Calculated properties

[optB86b-vdW] Li4In3Ga (space group P4/mmm, #123) (remark: doubtful: it includes the strain energy of another functional's geometry): formation energy = -0.28 eV/atom
[HSE] HfMo2SiC4 (space group P3m1, #156) (remark: doubtful: it includes the strain energy of another functional's geometry): formation energy = 0.21 eV/atom
[GGA-PBEsol] Mo4Pt3Ir (space group Cmm2, #35): formation energy = -0.37 eV/atom
[HSE] BaRuAs2 (space group R-3m) (remark: doubtful): mean Fermi velocity = 3.699 10⁵ m/s
[HSE03] Rb2YScS4 (space group P-3m1, #164), in the Cs2YScS4 lattice: calculated band gap = 2.82 eV
[MACE-MPA-0 (machine-learned potential)] CaPtLi2 (space group P4/mmm): formation energy = -0.40 eV/atom
[DFT-LDA] SiC (silicon carbide) (space group Imm2, #44), ε_biax = +3% in the (001) plane, all other strains zero: energy relative to the unstrained cell = 32.53 meV/atom, mean in-plane stress, positive in tension = 14.58 GPa
[optB88-vdW] BaCd2Sb2 (space group Fmmm): density of states within about 0.4 eV of the Fermi level = 0.119 states/eV per atom, highest zone-centre vibration of the computed cell = 153.1 cm⁻¹
[PBEsol+DMFT] PtCo2Al (space group I-4m2, #119): largest lasting moment of a d shell in the paramagnet = 0.958 μB, largest instantaneous moment of a d shell = 1.640 μB, mass enhancement of the quasiparticles = 2.306
[PET-OMat-S (machine-learned potential)] B3 beryllium telluride, -2.25% uniaxial deformation along [110], cell otherwise fixed (remark: without LO-TO splitting): highest zone-center phonon = 478 cm-1 [lab value: BeTe (F-43m): highest zone-centre phonon = 461 cm⁻¹ (film, Raman scattering)]
[DFT-LDA] AlSc2Zr (space group P4/mmm, #123): calculated band gap = 0.00 eV
[PET-OMAD-S (machine-learned potential)] Ga4Al2BP7 (space group R3m, #160): shear modulus (Hill average) = 46.64 GPa, Young's modulus (Hill average) = 118.5 GPa, elastic constant C11 = 150.2 GPa, elastic constant C12 = 54.79 GPa, elastic constant C13 = 45.93 GPa, elastic constant C33 = 180.7 GPa
[HSE] Ga3Al2N3P2 (space group R3m): volume = 14.4 Å³/atom
[DD-r²SCANH] Pb5SnSe6 (space group P-3m1, #164): calculated band gap = 0.62 eV
[r²SCAN-L] Pd (palladium), under uniaxial strain of +1.6% in the [111] direction: density of states within about 0.2 eV of the Fermi level = 2.300 states/eV per atom, mean Fermi velocity = 2.738 10⁵ m/s, Drude plasma energy (mean over directions) = 7.004 eV, Drude plasma energy (in the basal plane) = 7.140 eV, Drude plasma energy (along c) = 6.725 eV, resistivity times mean free path, ρλ (mean over directions) = 4.520 10⁻¹⁶ Ω m² [lab value: unstrained Pd (Fm-3m): plasma energy = 5.5 eV, plasma energy = 6.5 eV (crystalline, Drude range up to 0.16 eV, damping 0.16 eV, optical), plasma energy = 5.67 eV (from infrared Drude fit, optical)]
[r²SCAN+rVV10] RbIn4I5 (space group I4/m, #87), ε_biax = +2.25% in the (001) plane, all other strains zero: energy relative to the unstrained cell = 5.605 meV/atom, mean in-plane stress, positive in tension = 0.873 GPa
[vdW-DF3-opt1] α-iron disilicide, +2% uniaxial deformation along [001], cell otherwise fixed: lowest optical phonon at the zone centre (negative if imaginary) = 219.5 cm⁻¹
[HSE] Sc2InN3 (space group I4/mmm, #139), 10 GPa: calculated band gap = 1.53 eV
[r²SCAN] TiSi4TaC6 (space group P3m1), -1.2% biaxial strain in the (10-10) plane (remark: doubtful): electron-phonon coupling constant λ = 0.737, electrons' mean free path at 300 K = 2.949 nm
[r²SCAN] BaScGeF (space group P4/nmm, #129), biaxial ε_∥ = +2%, (110) plane: lowest optical phonon at the zone centre (negative if imaginary) = 43.82 cm⁻¹
[PET-OMAD-S (machine-learned potential)] Sc3InAl2N6 (space group P-3m1, #164): elastic constant C44 = 109.0 GPa, Poisson's ratio (Hill average) = 0.254, longitudinal speed of sound in a polycrystal = 8.676 km/s, transverse speed of sound in a polycrystal = 4.986 km/s, elastic Debye temperature = 754.4 K
[r²SCAN] Mg3Cd2 (space group C2/m, #12): density = 4.401 g/cm³, mean distance to the nearest neighbour = 2.857 Å, mean distance from Cd to its 10 nearest neighbours = 3.000 Å
[r²SCAN] Pb2SeTe (space group R-3m, #166): volume = 32.1 Å³/atom
[GGA-PBEsol] Nb2AuC (space group P63/mmc, #194): volume = 14.6 Å³/atom